- Zr3N4 [I-43d]: DFT-PBE (remark: without LO-TO splitting) highest Γ-point phonon frequency 749 cm⁻¹
- hcp cadmium metal, at 6 GPa: DFT-PBEsol (remark: without LO-TO splitting) highest Γ-point phonon frequency 135 cm⁻¹
- delafossite CuInO2 [R-3m]: DFT-PBEsol (remark: without LO-TO splitting) highest Γ-point phonon frequency 655 cm⁻¹; vs measured: highest zone-centre phonon = 678 cm⁻¹ (3-layer polytype, powder, Raman)
- ordered Cd₀.₅Hg₀.₅S₀.₅Se₀.₅ [P3m1, No. 156]: Stillinger-Weber (force field) (remark: without LO-TO splitting) highest Γ-point phonon frequency 344 cm⁻¹